Relaxed structures from a DFT study of Mg on C's site in C (Fd-3m)

They can include metastable forms and reference structures, such as a clean host or a free molecule. Learned potentials proposed many of the starting structures, and made any amorphous part.

A periodic cell (C127Mg, net moment 2 μB), relaxed in DD-RSH-CAM with forces of up to 0.11 eV/Å left:
128
Lattice="7.1195 -7.1195 0 7.1195 0 7.1195 0 -7.1195 7.1195" pbc="T T T"
C 4.874 -3.983 1.332
C 3.137 -2.246 1.33
C 6.484 -5.596 1.525
C 1.489 -0.608 1.499
C 3.997 -4.893 2.225
C 2.227 -3.121 2.225
C 7.589 -8.485 2.254
C 5.761 -6.667 2.251
C 6.683 -7.567 3.121
C 4.874 -5.786 3.137
C 8.456 -5.792 3.119
C 3.114 -4.005 3.111
C 6.675 -3.983 3.135
C 1.332 -2.249 3.137
C 4.897 -2.223 3.11
C 3.137 -0.442 3.134
C 7.569 -10.235 4.002
C 5.785 -8.455 4.005
C 9.347 -8.457 4.01
C 4.005 -6.674 4.002
C 7.565 -6.675 4.008
C 2.227 -4.892 3.995
C 5.782 -4.894 4.011
C 4.005 -3.115 4.003
C 6.679 -9.345 4.892
C 4.897 -7.564 4.894
C 8.457 -7.566 4.896
C 3.137 -5.788 4.87
C 6.677 -5.785 4.897
C 10.236 -5.786 4.893
C 1.332 -3.981 4.868
C 4.897 -4.007 4.895
C 8.457 -4.007 4.894
C 3.114 -2.224 4.894
C 6.675 -2.247 4.87
C 4.874 -0.444 4.868
C 7.589 -11.984 5.75
C 5.786 -10.232 5.783
C 9.346 -10.229 5.779
C 4.004 -8.452 5.784
C 7.564 -8.454 5.784
C 11.117 -8.457 5.78
C 2.249 -6.652 5.756
C 5.785 -6.675 5.785
C 9.343 -6.675 5.783
C 4.01 -4.894 5.78
C 7.565 -4.896 5.784
C 5.783 -3.122 5.78
C 1.489 -5.622 6.506
C 6.484 -0.634 6.48
C 6.683 -11.118 6.67
C 4.896 -9.343 6.673
C 8.457 -9.342 6.671
C 3.118 -7.561 6.676
C 6.677 -7.564 6.673
C 10.233 -7.565 6.672
C 4.898 -5.784 6.673
C 8.457 -5.785 6.673
C 12.009 -5.787 6.675
C 3.137 -3.984 6.675
C 6.676 -4.008 6.673
C 10.236 -4.006 6.673
C 4.874 -2.248 6.673
C 8.456 -2.23 6.679
C 9.367 -11.991 7.54
Mg 7.533 -13.794 7.562
C 5.763 -11.989 7.57
C 4.005 -10.235 7.563
C 7.565 -10.231 7.561
C 11.125 -10.234 7.561
C 2.248 -8.478 7.585
C 5.785 -8.453 7.562
C 9.343 -8.454 7.562
C 12.882 -8.48 7.554
C 4.006 -6.675 7.562
C 7.564 -6.675 7.562
C 11.12 -6.675 7.562
C 5.785 -4.896 7.563
C 9.343 -4.896 7.562
C 7.565 -3.119 7.563
C 8.456 -11.12 8.445
C 12.009 -7.563 8.45
C 3.118 -5.789 8.447
C 6.676 -9.341 8.451
C 10.236 -9.344 8.451
C 4.898 -7.565 8.452
C 8.456 -7.564 8.452
C 6.676 -5.785 8.452
C 10.233 -5.784 8.452
C 4.896 -4.006 8.452
C 8.457 -4.008 8.453
C 6.683 -2.232 8.454
C 11.123 -12.017 9.34
C 5.783 -10.227 9.344
C 9.344 -10.234 9.341
C 12.905 -10.237 9.341
C 4.011 -8.456 9.344
C 7.565 -8.454 9.34
C 11.123 -8.455 9.343
C 5.785 -6.675 9.34
C 9.343 -6.674 9.341
C 7.564 -4.896 9.34
C 9.369 -13.817 9.368
C 7.56 -11.992 9.365
C 10.235 -11.125 10.23
C 8.457 -9.343 10.231
C 12.018 -9.345 10.231
C 6.677 -7.564 10.228
C 10.236 -7.564 10.231
C 4.897 -5.785 10.23
C 8.457 -5.784 10.229
C 6.678 -4.005 10.232
C 11.124 -13.795 11.122
C 9.344 -12.015 11.122
C 12.904 -12.014 11.12
C 7.567 -10.235 11.122
C 11.124 -10.234 11.122
C 5.782 -8.456 11.113
C 9.345 -8.454 11.121
C 7.565 -6.674 11.117
C 12.018 -11.124 12.012
C 10.235 -9.344 12.014
C 8.457 -7.558 12.006
C 6.683 -5.783 12.003
C 12.88 -13.802 12.874
C 11.123 -12.014 12.901
C 9.344 -10.236 12.903
C 7.559 -8.477 12.878

A periodic cell (C127Mg, charge -1, net moment 1 μB), relaxed in DD-RSH-CAM with forces of up to 0.17 eV/Å left:
128
Lattice="7.1195 -7.1195 0 7.1195 0 7.1195 0 -7.1195 7.1195" pbc="T T T"
C 4.875 -3.986 1.327
C 3.141 -2.248 1.324
C 6.486 -5.611 1.51
C 1.492 -0.6 1.488
C 7.6 -8.483 2.249
C 5.758 -6.663 2.249
C 3.997 -4.894 2.224
C 2.229 -3.121 2.224
C 6.686 -7.567 3.114
C 4.875 -5.792 3.134
C 8.459 -5.796 3.112
C 3.114 -4.008 3.111
C 6.677 -3.99 3.129
C 1.33 -2.249 3.134
C 4.898 -2.224 3.11
C 3.141 -0.438 3.134
C 7.573 -10.236 4.001
C 5.789 -8.454 4.001
C 9.349 -8.459 4.006
C 4.008 -6.673 3.999
C 7.567 -6.678 4.004
C 2.229 -4.895 3.998
C 5.784 -4.896 4.01
C 4.005 -3.117 4.002
C 6.68 -9.347 4.891
C 4.899 -7.567 4.891
C 8.459 -7.568 4.894
C 3.141 -5.796 4.87
C 6.679 -5.788 4.894
C 10.237 -5.787 4.89
C 1.329 -3.985 4.869
C 4.897 -4.009 4.894
C 8.458 -4.007 4.891
C 3.114 -2.226 4.893
C 6.678 -2.244 4.874
C 4.874 -0.44 4.87
C 7.6 -11.99 5.754
C 5.789 -10.237 5.784
C 9.348 -10.233 5.779
C 4.007 -8.454 5.785
C 7.566 -8.457 5.782
C 11.117 -8.459 5.779
C 5.787 -6.677 5.782
C 9.344 -6.676 5.782
C 2.256 -6.646 5.756
C 4.012 -4.896 5.78
C 7.566 -4.896 5.782
C 5.784 -3.124 5.781
C 1.492 -5.633 6.517
C 6.49 -0.617 6.5
C 6.686 -11.125 6.671
C 4.899 -9.347 6.672
C 8.459 -9.345 6.67
C 3.12 -7.562 6.676
C 6.678 -7.567 6.671
C 10.233 -7.567 6.671
C 4.901 -5.787 6.672
C 8.457 -5.787 6.671
C 12.01 -5.79 6.673
C 3.142 -3.985 6.68
C 6.679 -4.008 6.672
C 10.237 -4.006 6.672
C 4.874 -2.249 6.677
C 8.458 -2.226 6.68
C 9.376 -11.991 7.53
C 12.877 -8.484 7.545
Mg 7.553 -13.795 7.562
C 5.758 -11.991 7.575
C 4.008 -10.239 7.565
C 7.567 -10.235 7.561
C 11.128 -10.235 7.558
C 2.256 -8.481 7.592
C 5.788 -8.456 7.561
C 9.345 -8.457 7.563
C 4.009 -6.677 7.562
C 7.566 -6.676 7.562
C 11.12 -6.677 7.561
C 5.787 -4.897 7.562
C 9.344 -4.897 7.561
C 7.568 -3.118 7.562
C 8.459 -11.127 8.442
C 12.01 -7.566 8.448
C 3.121 -5.791 8.447
C 6.679 -9.345 8.451
C 10.238 -9.348 8.451
C 4.901 -7.567 8.452
C 8.457 -7.567 8.451
C 6.678 -5.786 8.452
C 10.233 -5.786 8.452
C 4.899 -4.007 8.452
C 8.459 -4.008 8.453
C 6.686 -2.228 8.45
C 11.126 -12.02 9.338
C 5.783 -10.229 9.342
C 9.343 -10.237 9.339
C 12.909 -10.236 9.339
C 4.012 -8.458 9.343
C 7.566 -8.457 9.341
C 11.124 -8.456 9.341
C 5.787 -6.677 9.341
C 9.344 -6.678 9.341
C 7.566 -4.897 9.341
C 9.376 -13.827 9.367
C 7.558 -12.002 9.356
C 10.237 -11.128 10.229
C 8.457 -9.347 10.232
C 12.02 -9.346 10.23
C 6.679 -7.566 10.229
C 10.237 -7.567 10.233
C 4.899 -5.787 10.231
C 8.459 -5.785 10.229
C 6.679 -4.006 10.232
C 11.127 -13.8 11.123
C 9.344 -12.018 11.12
C 12.909 -12.019 11.122
C 7.564 -10.238 11.121
C 11.125 -10.236 11.122
C 5.783 -8.457 11.114
C 9.343 -8.455 11.123
C 7.568 -6.676 11.12
C 12.02 -11.127 12.012
C 10.237 -9.344 12.013
C 8.459 -7.558 12.012
C 6.686 -5.788 12.009
C 12.877 -13.813 12.873
C 11.124 -12.017 12.901
C 9.343 -10.235 12.903
C 7.555 -8.471 12.886

A periodic cell (C127Mg, charge -2), relaxed in DD-RSH-CAM:
128
Lattice="7.1195 -7.1195 0 7.1195 0 7.1195 0 -7.1195 7.1195" pbc="T T T"
C 4.874 -3.983 1.321
C 3.136 -2.245 1.321
C 6.514 -5.621 1.496
C 1.497 -0.604 1.491
C 7.594 -8.478 2.246
C 5.759 -6.646 2.248
C 3.998 -4.893 2.225
C 2.226 -3.12 2.224
C 6.68 -7.56 3.111
C 4.874 -5.796 3.134
C 8.452 -5.787 3.112
C 3.113 -4.007 3.11
C 6.687 -3.983 3.134
C 1.325 -2.245 3.132
C 4.897 -2.223 3.11
C 3.136 -0.434 3.132
C 7.571 -10.234 4.003
C 5.788 -8.451 4.002
C 9.345 -8.456 4.007
C 4.003 -6.669 4.002
C 7.564 -6.675 4.002
C 2.226 -4.893 3.998
C 5.781 -4.893 4.008
C 4.003 -3.115 4.003
C 6.677 -9.345 4.892
C 4.896 -7.564 4.892
C 8.456 -7.564 4.894
C 3.136 -5.796 4.873
C 6.676 -5.784 4.893
C 10.236 -5.786 4.892
C 1.325 -3.985 4.872
C 4.897 -4.007 4.895
C 8.456 -4.005 4.892
C 3.113 -2.223 4.894
C 6.687 -2.247 4.871
C 4.875 -0.434 4.871
C 7.594 -11.992 5.76
C 5.787 -10.235 5.785
C 9.345 -10.23 5.78
C 4.004 -8.452 5.785
C 7.564 -8.454 5.783
C 11.118 -8.457 5.78
C 5.785 -6.674 5.783
C 9.344 -6.675 5.783
C 2.249 -6.646 5.758
C 4.008 -4.893 5.781
C 7.563 -4.895 5.783
C 5.781 -3.12 5.78
C 1.497 -5.626 6.514
C 6.514 -0.609 6.509
C 6.679 -11.125 6.677
C 4.896 -9.345 6.673
C 8.456 -9.343 6.672
C 3.117 -7.562 6.675
C 6.676 -7.565 6.672
C 10.235 -7.565 6.672
C 4.897 -5.785 6.672
C 8.456 -5.785 6.672
C 12.017 -5.789 6.676
C 3.136 -3.985 6.683
C 6.675 -4.006 6.672
C 10.236 -4.005 6.673
C 4.874 -2.247 6.684
C 8.453 -2.225 6.675
C 9.369 -11.99 7.533
C 12.878 -8.48 7.533
Mg 7.555 -13.794 7.562
C 5.759 -11.989 7.591
C 4.003 -10.235 7.568
C 7.564 -10.235 7.563
C 11.123 -10.235 7.556
C 2.249 -8.479 7.591
C 5.785 -8.454 7.563
C 9.343 -8.454 7.562
C 4.004 -6.675 7.562
C 7.564 -6.675 7.562
C 11.124 -6.675 7.562
C 5.784 -4.896 7.562
C 9.343 -4.896 7.562
C 7.564 -3.115 7.561
C 8.453 -11.124 8.45
C 12.017 -7.561 8.448
C 3.116 -5.788 8.449
C 6.68 -2.224 8.448
C 6.676 -9.344 8.453
C 10.237 -9.345 8.451
C 4.897 -7.565 8.452
C 8.456 -7.565 8.453
C 6.675 -5.785 8.452
C 10.234 -5.785 8.453
C 4.896 -4.005 8.452
C 8.456 -4.006 8.452
C 11.124 -12.017 9.339
C 5.782 -10.229 9.344
C 9.342 -10.235 9.339
C 12.907 -10.234 9.339
C 4.008 -8.456 9.344
C 7.563 -8.454 9.342
C 11.125 -8.452 9.339
C 5.784 -6.676 9.342
C 9.343 -6.674 9.342
C 7.564 -4.896 9.341
C 9.368 -13.823 9.366
C 7.536 -11.988 9.369
C 10.235 -11.126 10.231
C 8.456 -9.345 10.232
C 12.018 -9.343 10.23
C 6.676 -7.565 10.231
C 10.236 -7.564 10.232
C 4.896 -5.785 10.233
C 8.456 -5.785 10.231
C 6.677 -4.005 10.233
C 11.123 -13.8 11.122
C 9.342 -12.017 11.121
C 12.907 -12.018 11.123
C 7.559 -10.234 11.122
C 11.125 -10.234 11.122
C 5.781 -8.457 11.117
C 9.342 -8.452 11.122
C 7.564 -6.676 11.123
C 12.018 -11.126 12.014
C 10.235 -9.343 12.013
C 8.453 -7.562 12.012
C 6.68 -5.789 12.013
C 12.879 -13.823 12.876
C 11.125 -12.017 12.905
C 9.341 -10.234 12.904
C 7.536 -8.481 12.875

A periodic cell (C127Mg, charge +4), relaxed in DD-RSH-CAM with forces of up to 0.13 eV/Å left:
128
Lattice="7.1195 -7.1195 0 7.1195 0 7.1195 0 -7.1195 7.1195" pbc="T T T"
C 4.869 -3.973 1.36
C 3.151 -2.256 1.374
C 6.476 -5.584 1.535
C 1.57 -0.677 1.576
C 7.566 -8.465 2.244
C 5.773 -6.67 2.242
C 4 -4.889 2.231
C 2.231 -3.123 2.235
C 6.682 -7.556 3.135
C 4.869 -5.761 3.148
C 8.45 -5.788 3.135
C 3.121 -4.002 3.118
C 6.652 -3.974 3.146
C 4.901 -2.222 3.12
C 1.362 -2.256 3.155
C 3.15 -0.476 3.152
C 7.556 -10.231 4.008
C 5.784 -8.453 4.011
C 9.349 -8.455 4.021
C 4.004 -6.683 4.009
C 7.565 -6.673 4.018
C 2.23 -4.886 3.997
C 5.786 -4.89 4.017
C 4.011 -3.111 4.009
C 6.678 -9.338 4.901
C 4.899 -7.558 4.902
C 8.457 -7.561 4.908
C 6.678 -5.781 4.906
C 10.233 -5.78 4.901
C 3.15 -5.747 4.865
C 1.362 -3.965 4.863
C 4.901 -3.999 4.897
C 8.458 -4.005 4.901
C 3.121 -2.22 4.899
C 6.652 -2.248 4.871
C 4.868 -0.46 4.869
C 7.566 -11.996 5.773
C 5.784 -10.228 5.786
C 9.35 -10.219 5.783
C 4.009 -8.453 5.786
C 11.119 -8.452 5.785
C 7.565 -8.449 5.79
C 2.235 -6.676 5.78
C 5.789 -6.672 5.79
C 9.345 -6.671 5.79
C 4.02 -4.887 5.785
C 7.567 -4.891 5.79
C 5.785 -3.119 5.787
C 1.568 -5.545 6.443
C 6.476 -0.637 6.481
C 3.151 -3.966 6.643
C 6.682 -11.104 6.682
C 4.899 -9.337 6.68
C 8.458 -9.332 6.678
C 3.134 -7.554 6.685
C 6.68 -7.558 6.681
C 10.232 -7.561 6.678
C 4.907 -5.78 6.678
C 8.456 -5.782 6.678
C 12.002 -5.786 6.683
C 6.678 -4.007 6.678
C 10.233 -4.004 6.678
C 4.868 -2.249 6.657
C 8.451 -2.237 6.685
Mg 7.628 -13.792 7.57
C 5.774 -11.997 7.566
C 9.354 -12.003 7.573
C 4.003 -10.23 7.556
C 7.565 -10.221 7.566
C 11.124 -10.232 7.581
C 2.235 -8.457 7.564
C 12.893 -8.463 7.57
C 5.79 -8.45 7.567
C 9.345 -8.448 7.568
C 4.019 -6.672 7.567
C 7.568 -6.669 7.569
C 11.119 -6.67 7.568
C 5.789 -4.891 7.569
C 9.344 -4.893 7.568
C 7.566 -3.12 7.569
C 3.135 -5.789 8.449
C 8.45 -11.103 8.451
C 6.678 -9.333 8.458
C 10.233 -9.338 8.458
C 4.907 -7.561 8.458
C 8.456 -7.56 8.456
C 12.001 -7.555 8.454
C 6.678 -5.782 8.456
C 10.231 -5.781 8.458
C 4.899 -4.005 8.458
C 8.458 -4.009 8.458
C 6.684 -2.237 8.453
C 11.126 -12.009 9.35
C 5.786 -10.222 9.349
C 9.348 -10.23 9.349
C 12.904 -10.232 9.349
C 11.124 -8.452 9.349
C 7.567 -8.449 9.347
C 5.789 -6.67 9.347
C 9.344 -6.671 9.345
C 7.566 -4.892 9.346
C 9.355 -13.784 9.356
C 7.57 -12 9.357
C 4.021 -8.454 9.352
C 10.237 -11.12 10.239
C 8.457 -9.338 10.234
C 12.017 -9.339 10.237
C 6.678 -7.561 10.231
C 10.233 -7.56 10.235
C 4.899 -5.781 10.234
C 8.458 -5.78 10.229
C 6.677 -4.004 10.234
C 11.123 -13.777 11.126
C 9.348 -12.009 11.128
C 12.904 -12.008 11.126
C 7.582 -10.231 11.128
C 11.127 -10.229 11.129
C 5.785 -8.451 11.12
C 9.347 -8.452 11.125
C 7.566 -6.67 11.118
C 12.017 -11.121 12.018
C 10.235 -9.339 12.019
C 8.451 -7.555 12.001
C 6.683 -5.786 12.001
C 12.892 -13.79 12.894
C 11.124 -12.009 12.906
C 9.347 -10.232 12.907
C 7.57 -8.46 12.898

A periodic cell (C127Mg, charge +3, net moment 1 μB), relaxed in DD-RSH-CAM:
128
Lattice="7.1195 -7.1195 0 7.1195 0 7.1195 0 -7.1195 7.1195" pbc="T T T"
C 4.871 -3.971 1.355
C 3.146 -2.247 1.352
C 6.473 -5.575 1.54
C 1.537 -0.648 1.544
C 7.574 -8.474 2.25
C 5.779 -6.67 2.238
C 4.002 -4.887 2.227
C 2.232 -3.119 2.228
C 6.685 -7.557 3.13
C 4.871 -5.761 3.143
C 8.457 -5.786 3.13
C 3.118 -3.999 3.114
C 6.655 -3.973 3.143
C 1.349 -2.249 3.144
C 4.898 -2.219 3.114
C 3.145 -0.455 3.143
C 7.564 -10.229 4.005
C 5.787 -8.451 4.008
C 9.35 -8.453 4.014
C 4.011 -6.677 4.003
C 7.569 -6.671 4.014
C 2.232 -4.886 3.995
C 5.787 -4.888 4.014
C 4.011 -3.11 4.005
C 6.681 -9.338 4.897
C 4.902 -7.558 4.898
C 8.461 -7.56 4.902
C 3.146 -5.765 4.866
C 6.681 -5.779 4.901
C 10.238 -5.78 4.897
C 1.349 -3.971 4.864
C 4.898 -4 4.895
C 8.461 -4.003 4.897
C 3.118 -2.22 4.894
C 6.654 -2.247 4.867
C 4.871 -0.458 4.866
C 7.575 -11.984 5.759
C 5.787 -10.227 5.783
C 9.351 -10.219 5.78
C 4.01 -8.45 5.783
C 11.122 -8.452 5.782
C 7.568 -8.448 5.786
C 2.251 -6.666 5.763
C 5.791 -6.67 5.786
C 9.348 -6.669 5.787
C 4.019 -4.887 5.781
C 7.569 -4.891 5.787
C 5.787 -3.119 5.783
C 1.54 -5.57 6.464
C 6.474 -0.645 6.47
C 6.686 -11.104 6.676
C 4.902 -9.337 6.675
C 8.461 -9.333 6.673
C 3.132 -7.553 6.68
C 6.681 -7.558 6.676
C 10.234 -7.56 6.675
C 4.905 -5.779 6.673
C 8.459 -5.781 6.676
C 12.006 -5.785 6.679
C 3.146 -3.971 6.657
C 6.68 -4.006 6.675
C 10.238 -4.002 6.675
C 4.871 -2.248 6.655
C 8.457 -2.234 6.681
Mg 7.596 -13.786 7.562
C 5.78 -11.997 7.563
C 9.369 -11.988 7.562
C 4.011 -10.231 7.555
C 7.569 -10.22 7.563
C 11.13 -10.228 7.573
C 2.249 -8.469 7.566
C 12.901 -8.462 7.566
C 5.791 -8.448 7.563
C 9.348 -8.447 7.565
C 4.018 -6.669 7.565
C 7.569 -6.669 7.564
C 11.123 -6.669 7.565
C 5.79 -4.892 7.565
C 9.348 -4.891 7.564
C 7.569 -3.119 7.565
C 8.457 -11.104 8.448
C 12.005 -7.555 8.45
C 3.131 -5.785 8.449
C 6.68 -9.333 8.454
C 10.238 -9.336 8.453
C 4.906 -7.56 8.454
C 8.459 -7.558 8.453
C 6.681 -5.781 8.453
C 10.234 -5.779 8.454
C 4.902 -4.002 8.454
C 8.461 -4.006 8.455
C 6.686 -2.235 8.453
C 11.13 -12.009 9.345
C 5.787 -10.22 9.346
C 9.351 -10.227 9.345
C 12.907 -10.232 9.346
C 4.019 -8.452 9.347
C 11.127 -8.451 9.346
C 7.569 -8.447 9.342
C 5.79 -6.669 9.342
C 9.347 -6.669 9.342
C 7.568 -4.891 9.342
C 9.37 -13.792 9.366
C 7.577 -11.999 9.354
C 10.24 -11.12 10.234
C 8.461 -9.337 10.231
C 12.021 -9.339 10.233
C 6.68 -7.559 10.227
C 10.238 -7.558 10.231
C 4.902 -5.78 10.232
C 8.461 -5.778 10.227
C 6.682 -4.002 10.232
C 11.13 -13.781 11.125
C 9.351 -12.008 11.126
C 12.907 -12.007 11.121
C 7.584 -10.229 11.124
C 11.129 -10.229 11.124
C 5.787 -8.45 11.114
C 9.351 -8.451 11.122
C 7.569 -6.669 11.114
C 12.02 -11.12 12.014
C 10.239 -9.339 12.015
C 8.457 -7.553 11.999
C 6.686 -5.782 11.998
C 12.899 -13.789 12.89
C 11.127 -12.008 12.903
C 9.35 -10.231 12.902
C 7.577 -8.46 12.893

A periodic cell (C127Mg, charge +2), relaxed in DD-RSH-CAM:
128
Lattice="7.1195 -7.1195 0 7.1195 0 7.1195 0 -7.1195 7.1195" pbc="T T T"
C 3.142 -2.243 1.348
C 4.868 -3.973 1.357
C 1.518 -0.616 1.518
C 6.463 -5.571 1.551
C 5.774 -6.667 2.248
C 3.997 -4.887 2.233
C 2.229 -3.117 2.231
C 7.586 -8.474 2.253
C 6.687 -7.559 3.132
C 4.868 -5.766 3.148
C 8.459 -5.788 3.13
C 3.113 -3.999 3.12
C 6.655 -3.975 3.145
C 1.341 -2.245 3.145
C 4.894 -2.219 3.117
C 3.144 -0.447 3.145
C 7.567 -10.231 4.008
C 5.788 -8.451 4.011
C 9.35 -8.453 4.015
C 4.01 -6.676 4.007
C 7.569 -6.671 4.016
C 2.23 -4.888 4.001
C 5.784 -4.889 4.019
C 4.008 -3.111 4.009
C 6.682 -9.34 4.9
C 4.902 -7.56 4.9
C 8.46 -7.562 4.904
C 3.143 -5.775 4.872
C 6.679 -5.781 4.904
C 10.237 -5.782 4.901
C 1.34 -3.977 4.872
C 4.894 -4.003 4.9
C 8.46 -4.003 4.901
C 3.113 -2.222 4.898
C 6.655 -2.246 4.871
C 4.868 -0.457 4.869
C 7.586 -11.987 5.764
C 5.789 -10.229 5.788
C 9.349 -10.225 5.786
C 4.01 -8.45 5.788
C 11.117 -8.454 5.784
C 7.567 -8.45 5.79
C 2.255 -6.658 5.766
C 5.79 -6.671 5.79
C 9.346 -6.67 5.79
C 4.015 -4.891 5.787
C 7.568 -4.892 5.79
C 5.785 -3.121 5.787
C 1.515 -5.608 6.5
C 6.463 -0.649 6.465
C 6.688 -11.111 6.679
C 4.902 -9.339 6.679
C 8.46 -9.337 6.677
C 3.13 -7.556 6.681
C 6.68 -7.56 6.679
C 10.232 -7.561 6.678
C 4.904 -5.78 6.678
C 8.459 -5.781 6.68
C 12.005 -5.785 6.682
C 3.142 -3.979 6.67
C 6.68 -4.005 6.679
C 10.238 -4.003 6.679
C 4.868 -2.249 6.66
C 8.459 -2.229 6.686
Mg 7.538 -13.793 7.571
C 5.777 -11.996 7.569
C 9.371 -11.993 7.559
C 4.01 -10.232 7.561
C 7.569 -10.225 7.568
C 11.129 -10.229 7.575
C 2.252 -8.467 7.577
C 12.897 -8.464 7.567
C 5.79 -8.449 7.568
C 9.345 -8.45 7.569
C 4.015 -6.671 7.568
C 7.568 -6.671 7.568
C 11.121 -6.671 7.568
C 5.79 -4.893 7.569
C 9.346 -4.891 7.569
C 7.568 -3.116 7.568
C 8.459 -11.112 8.45
C 6.679 -9.337 8.458
C 10.237 -9.339 8.457
C 4.904 -7.561 8.458
C 8.459 -7.559 8.457
C 12.005 -7.556 8.454
C 3.13 -5.785 8.455
C 6.681 -5.781 8.457
C 10.233 -5.78 8.458
C 4.902 -4.002 8.457
C 8.459 -4.004 8.459
C 6.688 -2.23 8.457
C 11.13 -12.01 9.348
C 5.784 -10.221 9.35
C 9.349 -10.23 9.348
C 12.908 -10.231 9.348
C 4.016 -8.451 9.349
C 11.126 -8.452 9.349
C 7.568 -8.449 9.345
C 5.79 -6.67 9.346
C 9.346 -6.67 9.347
C 7.568 -4.891 9.346
C 9.374 -13.803 9.37
C 7.575 -12.002 9.358
C 10.239 -11.121 10.237
C 8.46 -9.338 10.235
C 12.021 -9.34 10.238
C 6.68 -7.56 10.232
C 10.238 -7.56 10.235
C 4.902 -5.781 10.236
C 8.459 -5.78 10.233
C 6.682 -4.001 10.236
C 11.129 -13.784 11.13
C 9.349 -12.01 11.129
C 12.907 -12.009 11.125
C 7.581 -10.23 11.128
C 11.128 -10.23 11.128
C 5.784 -8.452 11.117
C 9.349 -8.451 11.126
C 7.568 -6.671 11.121
C 12.021 -11.12 12.018
C 10.239 -9.339 12.019
C 8.46 -7.553 12.006
C 6.686 -5.782 12.005
C 12.893 -13.793 12.888
C 11.126 -12.009 12.906
C 9.349 -10.231 12.907
C 7.575 -8.458 12.897

A periodic cell (C127Mg, charge +2), relaxed in DD-RSH-CAM:
128
Lattice="7.1195 -7.1195 0 7.1195 0 7.1195 0 -7.1195 7.1195" pbc="T T T"
C 4.871 -3.977 1.349
C 3.143 -2.243 1.35
C 6.482 -5.598 1.528
C 1.537 -0.639 1.544
C 3.999 -4.889 2.231
C 2.229 -3.119 2.231
C 7.573 -8.477 2.257
C 5.765 -6.665 2.253
C 6.681 -7.558 3.132
C 4.87 -5.774 3.145
C 8.457 -5.786 3.131
C 3.116 -4.001 3.117
C 6.661 -3.98 3.142
C 1.343 -2.246 3.146
C 4.898 -2.221 3.118
C 3.146 -0.449 3.147
C 7.564 -10.23 4.008
C 5.785 -8.452 4.011
C 9.349 -8.454 4.019
C 4.007 -6.675 4.007
C 7.567 -6.672 4.017
C 2.23 -4.888 3.998
C 5.784 -4.891 4.018
C 4.008 -3.111 4.008
C 6.679 -9.34 4.9
C 4.901 -7.56 4.9
C 8.458 -7.562 4.905
C 3.145 -5.773 4.87
C 6.679 -5.781 4.904
C 10.236 -5.781 4.901
C 1.343 -3.976 4.871
C 4.898 -4.001 4.899
C 8.458 -4.003 4.901
C 3.117 -2.221 4.899
C 6.661 -2.242 4.875
C 4.87 -0.448 4.871
C 7.573 -11.984 5.76
C 5.786 -10.23 5.787
C 9.348 -10.223 5.785
C 4.01 -8.451 5.787
C 7.566 -8.45 5.79
C 11.118 -8.452 5.786
C 2.257 -6.662 5.76
C 5.789 -6.671 5.79
C 9.345 -6.67 5.79
C 4.018 -4.889 5.785
C 7.567 -4.892 5.791
C 5.785 -3.118 5.788
C 1.537 -5.583 6.473
C 6.482 -0.624 6.488
C 6.683 -11.112 6.681
C 4.901 -9.339 6.679
C 8.458 -9.337 6.678
C 3.131 -7.556 6.68
C 6.68 -7.56 6.679
C 10.232 -7.561 6.678
C 4.904 -5.78 6.678
C 8.457 -5.781 6.68
C 12.004 -5.784 6.681
C 3.143 -3.979 6.667
C 6.679 -4.004 6.678
C 10.236 -4.002 6.679
C 4.871 -2.245 6.668
C 8.456 -2.229 6.683
Mg 7.605 -13.791 7.569
C 5.769 -11.993 7.57
C 9.371 -11.99 7.566
C 4.007 -10.231 7.562
C 7.567 -10.225 7.567
C 11.126 -10.23 7.574
C 2.252 -8.471 7.57
C 12.888 -8.467 7.566
C 5.789 -8.45 7.568
C 9.344 -8.45 7.569
C 4.016 -6.671 7.568
C 7.567 -6.671 7.568
C 11.12 -6.671 7.568
C 5.789 -4.892 7.569
C 9.345 -4.891 7.568
C 7.567 -3.116 7.569
C 8.456 -11.112 8.453
C 6.679 -9.337 8.458
C 10.236 -9.339 8.457
C 4.904 -7.561 8.458
C 8.457 -7.56 8.457
C 12.004 -7.557 8.455
C 3.131 -5.785 8.456
C 6.68 -5.781 8.457
C 10.232 -5.78 8.458
C 4.901 -4.002 8.457
C 8.458 -4.004 8.458
C 6.683 -2.229 8.456
C 11.129 -12.009 9.349
C 5.785 -10.223 9.349
C 9.347 -10.229 9.349
C 12.905 -10.231 9.349
C 11.124 -8.452 9.349
C 7.567 -8.449 9.345
C 5.789 -6.67 9.346
C 9.345 -6.671 9.346
C 7.566 -4.891 9.346
C 9.377 -13.799 9.376
C 7.571 -12.001 9.361
C 4.018 -8.453 9.351
C 10.237 -11.121 10.237
C 8.458 -9.339 10.235
C 12.018 -9.34 10.238
C 6.679 -7.561 10.232
C 10.236 -7.56 10.235
C 4.901 -5.781 10.236
C 8.458 -5.78 10.231
C 6.679 -4.001 10.236
C 11.126 -13.785 11.129
C 9.348 -12.01 11.131
C 12.905 -12.009 11.125
C 7.577 -10.23 11.128
C 11.126 -10.23 11.128
C 5.784 -8.45 11.119
C 9.348 -8.451 11.125
C 7.567 -6.669 11.12
C 12.018 -11.121 12.018
C 10.237 -9.339 12.018
C 8.457 -7.555 12.005
C 6.681 -5.783 12.004
C 12.884 -13.795 12.883
C 11.124 -12.009 12.907
C 9.347 -10.231 12.907
C 7.571 -8.46 12.894
